{"compound": "CuPt4Co3", "space_group": "P4/mmm, #123", "method": "PBEsol", "net magnetization [μ_B/atom]": 0.88}
{"compound": "Cu2PtSc2", "space_group": "I4/mmm, #139", "method": "r2SCAN+rVV10", "average DOS within approximately ±0.2 eV of the Fermi level [states/eV per atom]": 0.352}
{"compound": "GaFe4Ge3", "space_group": "R3, #146", "method": "SevenNet-l3i5 (machine-learned potential)", "enthalpy of formation [eV atom⁻¹]": -0.14}
{"compound": "Co2RhSc3", "space_group": "I4/mmm, #139", "system": "I4/mmm order with 56% unlike pairs", "method": "PBEsol", "enthalpy of formation [eV atom⁻¹]": -0.57}
{"compound": "Al3Co2Fe", "space_group": "I4/mmm, #139", "method": "revTPSS", "remark": "doubtful: the average over energy may be far from the value at the Fermi level itself, and can even change the other way", "average DOS within approximately ±0.4 eV of the Fermi level [states/eV per atom]": 0.628}
{"compound": "NbNi3", "space_group": "P63/mmc", "method": "MGGAC", "computed E_gap [eV]": 0.00}
{"compound": "InSiTe3", "space_group": "C2/m, #12", "method": "AK13", "effective mass of electrons [mₑ]": 0.70}
{"compound": "MoCr2S2Se4", "space_group": "P3m1, #156", "method": "HSE06", "remark": "doubtful: it includes the strain energy of another functional's geometry", "enthalpy of formation [eV atom⁻¹]": -0.40}
{"compound": "Cu2Nb", "space_group": "I4/mmm, #139", "system": "on the lattice of MoCu2", "method": "HSE06", "bulk modulus B0 [GPa]": 201}
{"compound": "RuVCoGa", "space_group": "F-43m", "method": "r2SCAN+rVV10", "net magnetization [μ_B/atom]": 0.25, "expt.": "RuVCoGa (alloy, Pm-3m): saturation moment per atom = 0.21 μB (5 K, VSM magnetisation isotherm up to 40 kOe)"}
{"compound": "Pd4Fe3", "space_group": "C2/m, #12", "method": "PBEsol", "enthalpy of formation [eV atom⁻¹]": -0.02}
{"compound": "Na2GeMoN4", "space_group": "I-4, #82", "method": "DD-RSH-CAM", "computed E_gap [eV]": 3.65}
{"compound": "orthorhombic Re2U", "method": "LDA", "average volume per atom [Å^3/atom]": 17.3, "expt.": "volume = 18.12 Å³/atom (diffraction)"}
{"compound": "PdCo2Si2", "space_group": "P4/mbm, #127", "system": "-2.4% biaxial strain in the (100) plane", "method": "r2SCAN", "average DOS within approximately ±0.2 eV of the Fermi level [states/eV per atom]": 0.489, "energy difference ΔE with respect to the unstrained lattice [meV per atom]": 17.78, "average in-plane stress (tensile positive) [GPa]": -10.70}
{"compound": "C9H11NO3", "space_group": "P1, #1", "system": "at 2 GPa", "method": "HSE06+D3(BJ)", "remark": "doubtful: the cell isn't fully relaxed", "computed minimum direct band gap [eV]": 4.510}
{"compound": "Zn2MgCl6", "space_group": "C2/m, #12", "system": "-2.25% biaxial strain in the (001) plane, other dimensions held", "method": "r2SCAN+rVV10", "remark": "doubtful", "hole effective mass mh* harmonically averaged over directions [mₑ]": 1.094}
{"compound": "ZnSnSi2O6", "space_group": "R3, #146", "method": "TM", "effective mass of electrons [mₑ]": 0.94}
{"compound": "NbY3O7", "space_group": "Pnma, #62", "method": "MACE-MPA-0 (machine-learned potential)", "Voigt–Reuss–Hill shear modulus [GPa]": 66.15, "Hill-averaged Young's modulus [GPa]": 168.9, "isotropic Poisson ratio (VRH)": 0.277, "longitudinal sound velocity vl (polycrystalline) [km s⁻¹]": 6.424, "polycrystalline transverse sound velocity [km s⁻¹]": 3.570, "elastic-constant Debye temperature TD [K]": 494.5, "expt.": "NbY3O7 (Fm-3m): Young's modulus = 236 GPa"}
{"compound": "ZrPdCuIn", "space_group": "P4/nmm", "method": "PBEsol", "average volume per atom [Å^3/atom]": 16.7}
{"compound": "Zn2InPN4", "space_group": "I-4", "method": "PBEsol", "effective mass of electrons [mₑ]": 0.24}
{"compound": "MnInAgTe2", "space_group": "I-4m2, #119", "method": "SevenNet-l3i5 (machine-learned potential)", "average volume per atom [Å^3/atom]": 29.3}
{"compound": "IrBa2O6", "space_group": "Fm-3m, #225", "method": "PET-OMat-S (machine-learned potential)", "average volume per atom [Å^3/atom]": 15.9}
{"compound": "PtSSe", "space_group": "P63mc", "system": "on the lattice of HfSSe", "method": "SCAN", "hole effective mass mh* harmonically averaged over directions [mₑ]": 1.212}
{"compound": "Ga3In2P4As", "space_group": "Cm, #8", "system": "+2% uniaxial strain along [100], other dimensions held", "method": "PBEsol", "computed E_gap [eV]": 0.57}